First-principles data

With HSE06, we obtain for K2Ti4O9 (C2/m) (+2.4% uniaxial strain along [010]) a volume of 13 Å³/atom.
Calculations on MgAgZn2Se4 (Ama2) with r2SCAN+SOC yield a volume of 24 Å³/atom.
With SevenNet-l3i5+D3(BJ) (machine-learned potential), we obtain for IrLa6O12 (No. 148) a volume of 16 Å³/atom.
Calculations on Co5Ru4 (No. 139) with GAM yield a volume of 13 Å³/atom.
With PBEsol, we obtain for Hg5MgSeTe5 (No. 156) ([1-100] axis strained uniaxially by -2.25%) a volume of 33 Å³/atom.
With r2SCAN, we obtain for GaCdZn2Rh8Sc4 (No. 139) a volume of 15 Å³/atom.
Calculations on SnGeCSi5 (No. 16) ([001] axis strained uniaxially by +3%) with PBEsol yield a volume of 19 Å³/atom.
With SevenNet-l3i5 (machine-learned potential), we obtain for SnZnRb2Te4 (No. 121) ([001] axis strained uniaxially by -0.5%) a volume of 37 Å³/atom.
Experiment gives ZnTe (P63mc) a volume of 27.59 Å³/atom (diffraction). Calculations on wurtzite zinc telluride (No. 186) with Stillinger-Weber (force field) yield a volume of 28 Å³/atom.
With PET-MAD-S 1.6 (machine-learned potential), we obtain for RbNa2AsF6 (No. 225) a volume of 19 Å³/atom.
With PET-OMat-S (machine-learned potential), we obtain for RuW5Mo6 (No. 71) a volume of 16 Å³/atom.
With PBEsol, we obtain for SnPbCdMgTe4 (No. 10) a volume of 29 Å³/atom.